First-principles data

## As2 Ti3 Zr1 (space group I4mm)
r²SCAN results
cell volume per atom: 16.9 Å³/atom

## LaPt2Al2 (space group I4/mmm)
r²SCAN results
cell volume per atom: 19.6 Å³/atom

## O16 Os1 Si7 (space group C2)
r²SCAN results
cell volume per atom: 15.2 Å³/atom

## Cr3 O28 P8 Sb1 Zn4 (space group P1)
r2SCAN+U results
cell volume per atom: 11.5 Å³/atom

## Ag2 In2 S5 Zn1 (space group Cm)
r2SCAN+rVV10 results
cell volume per atom: 23.1 Å³/atom

## Ca1 S4 Sr3 (space group Cmmm)
r²SCAN results
cell volume per atom: 26.5 Å³/atom

## Ga1 Li1 N2 Sr1 (space group P21/c)
r²SCAN results
cell volume per atom: 13.1 Å³/atom
lab value: Ga1 Li1 N2 Sr1 (C2/m): volume 13.00 Å³/atom (diffraction)

## Ge1 Ni1 Ta1 (space group Pnma)
r²SCAN results
cell volume per atom: 14.0 Å³/atom

## P1 Ru2 (space group Pnma)
r²SCAN results
cell volume per atom: 13.1 Å³/atom
lab value: volume 13.09 Å³/atom (diffraction)

## O10 Sn1 Ti4 (space group P1), spin-restricted
r²SCAN results
cell volume per atom: 10.8 Å³/atom

## Ca2CoSi2O7 (space group P-421m)
r2SCAN+U results
cell volume per atom: 12.8 Å³/atom
lab value: volume 12.89 Å³/atom (297 K, diffraction)

## Al1 Te1 Tm2 (space group Cmcm)
r²SCAN results
cell volume per atom: 25.9 Å³/atom

## P2 Pr3 (space group C2/m)
r2SCAN+D4 results
cell volume per atom: 30.4 Å³/atom

## La1 Pt5 Si3 (space group Cmcm)
r²SCAN results
cell volume per atom: 17.3 Å³/atom

## ZrAl3-type MnPd3
r²SCAN results
cell volume per atom: 14.9 Å³/atom
lab value: volume 14.83 Å³/atom (diffraction)

## O4 Ti1 V3 (space group Pm-3m), spin-restricted
r²SCAN results
cell volume per atom: 9.2 Å³/atom